Formula & Symmetry & System & experiment & Method & Remark & Result \\
\hline
ordered W$_{0.75}$Mo$_{0.25}$S$_{1.5}$Se$_{0.5}$ & No. 44 & - & - & GFN1-xTB (tight binding) & doubtful & orientationally averaged effective hole mass (harmonic average) 1.041 mₑ \\
SnZnO$_3$ & No. 12 & - & - & DFT-PBEsol & doubtful & orientationally averaged effective hole mass (harmonic average) 2.323 mₑ \\
InLaSr$_2$ & No. 225 & - & - & DFT-PBEsol & - & mean atomic volume 36 Å3/atom \\
ordered CoGe$_{0.25}$Si$_{0.75}$ & No. 146 & at 4.5 GPa & - & PBE0 & doubtful: the step to a band edge, which was taken from another method's bands, may not hold here & theoretical E$_g$ 0.7 eV \\
WNbC$_2$ & No. 25 & - & - & LAK & - & mean atomic volume 11 Å3/atom \\
Cu$_3$BaO$_4$ & No. 65 & - & - & PBEsol+SOC & - & DOS within ~0.2 eV of E$_F$ 0.373 states/eV per atom \\
MnTe & No. 36 & +1.5% uniaxial strain along [010] & MnTe (hexagonal, P63/mmc): hole mass 0.47 m_e (5e+19 carriers per cm³, 77 to 240 K, p-type, from thermopower) & DFT-PBEsol & doubtful & orientationally averaged effective hole mass (harmonic average) 1.425 mₑ \\
Al$_4$NiPt$_3$ & No. 146 & +0.5% biaxial strain in the (0001) plane & - & DFT-PBEsol & - & lowest ω$_{opt}$(Γ) (< 0 if imaginary) 96.11 cm⁻¹ \\
alpha-Bi$_2$Mg$_3$ & - & - & - & PET-OMAD-S (machine-learned potential) & without LO-TO splitting & highest Γ-point phonon frequency 223 cm⁻¹ \\
H$_2$CdGeO$_4$ & No. 6 & -0.5% biaxial strain in the (001) plane & - & mBJ & - & theoretical lowest direct band-gap energy E$_{dir}$ 3.434 eV \\
H2S & P42nm & - & - & GW (G0W0 from PBE) & - & theoretical E$_g$ 6.9 eV \\
Nb$_2$YLaO$_8$ & No. 5 & +4.5% biaxial strain in the (010) plane & - & DFT-PBEsol & - & m$_e$* 1.28 mₑ \\
Sn$_4$Ge$_3$ & No. 12 & at 4 GPa & - & DFT-PBE & doubtful & DOS within ~0.2 eV of E$_F$ 0.463 states/eV per atom \\
ordered Mg$_{0.4}$Zn$_{0.6}$O & No. 160 & - & - & MACE-MPA-0 (machine-learned potential) & - & Voigt–Reuss–Hill shear modulus 44.75 GPa; Young's modulus (Voigt–Reuss–Hill average) 119.9 GPa; elastic stiffness constant C$_{11}$ 202.3 GPa; elastic stiffness constant C$_{12}$ 93.27 GPa; elastic stiffness constant C$_{13}$ 77.33 GPa; elastic stiffness constant C$_{33}$ 219.6 GPa \\
SnS & No. 62 & +1.5% biaxial strain in the (100) plane & SnS (Pnma): a = 11.201, b = 3.988, c = 4.332 Å (powder XRD, on the paper's own axes); unstrained SnS (orthorhombic, Pnma): density 5.08 g/cm³ & DFT-PBEsol & - & unit cell dimension a 11.01 Å; lattice parameter b 4.046 Å; c-axis lattice parameter 4.290 Å; crystallographic density D$_x$ 5.240 g/cm³; nearest-neighbor distance averaged over all atoms 2.630 Å; d$_{min}$(S–first shell) 2.630 Å \\
GeVCSn & No. 156 & - & - & DFT-PBEsol & - & theoretical E$_g$ 0.0 eV \\
ordered In$_{0.5}$Al$_{0.5}$N & No. 156 & - & In0.5Al0.5N (alloy, wurtzite, P63mc): optical gap 2.56 eV (film, sputtered on sapphire, degenerate n-type 10^20-10^21 cm-3, Burstein-Moss shifted) & PBE0@PBE & - & theoretical E$_g$ 1.9 eV \\
AgMn3Fe2O8 & R3m & at 3 GPa & - & DFT-r2SCAN & - & theoretical E$_g$ 0.0 eV \\
Al$_2$InAs$_2$Sb & No. 44 & +1.6% uniaxial strain along [010] & - & DFT-PBEsol & - & longest As bond length in the first coordination shell 2.653 Å; average transverse strain -0.446 % \\
SnCdCu$_2$O$_4$ & No. 164 & +0.75% biaxial strain in the (0001) plane & - & PET-OMat-S (machine-learned potential) & - & elastic strain energy 0.628 meV atom⁻¹; average in-plane stress (tensile positive) 0.891 GPa \\
2H-Ge & - & -2.4% biaxial strain in the (10-10) plane, other dimensions held & - & DFT (LDA) & - & elastic strain energy 14.89 meV atom⁻¹; average in-plane stress (tensile positive) -4.650 GPa \\
ordered Ta$_{0.5}$Nb$_{0.5}$Co$_2$ & No. 187 & -2.4% biaxial strain in the (0001) plane & - & DFT-PBEsol & doubtful & magnetic moment per atom 0.0 μB/atom \\
HfRuTi$_{2}$O$_{8}$ & C2/m & - & - & WC & - & DOS within ~0.4 eV of E$_F$ 0.294 states/eV per atom; spin polarisation near the Fermi level -61.05 %; maximum site-projected spin moment 1.302 μB \\
GaInScN$_3$ & No. 156 & -2.4% biaxial strain in the (10-10) plane & - & SCAN & doubtful: the cell isn't fully relaxed & theoretical lowest direct band-gap energy E$_{dir}$ 2.303 eV \\
ordered In$_{0.8}$Al$_{0.2}$P & No. 44 & at 8 GPa & - & DFT-PBE & - & orientationally averaged effective hole mass (harmonic average) 0.229 mₑ \\
MnHfSr$_2$O$_6$ & No. 123 & - & - & PET-OMat-S (machine-learned potential) & not the ground state & mean atomic volume 13 Å3/atom \\
TaVN2 & P3m1 & - & - & DFT-PBE & - & crystallographic density D$_x$ 9.053 g/cm³; nearest-neighbor distance averaged over all atoms 1.908 Å; unit cell dimension a 3.091 Å; c-axis lattice parameter 5.761 Å; ⟨d$_{NN}$⟩ (V site, 4-fold coordination) 1.914 Å \\
TiZr$_5$N$_6$ & No. 47 & -3% biaxial strain in the (001) plane, other dimensions held & - & DFT-r2SCAN & - & theoretical E$_g$ 0.0 eV \\
Ni2In-type InCu$_2$ & - & - & - & optB86b-vdW & - & mean atomic volume 15 Å3/atom \\
VTi$_2$ZrSi$_4$ & No. 47 & at 20 GPa & - & DFT-r2SCAN & - & DOS within ~0.2 eV of E$_F$ 0.501 states/eV per atom \\
ordered In$_{0.5}$Ga$_{0.5}$As$_{0.5}$Sb$_{0.5}$ & No. 25 & - & - & PET-MAD-S 1.6 (machine-learned potential) & - & mean atomic volume 29 Å3/atom \\
NbHf$_2$VC$_4$ & No. 47 & -2% biaxial strain in the (001) plane & - & DFT-PBEsol & - & mean atomic volume 11 Å3/atom \\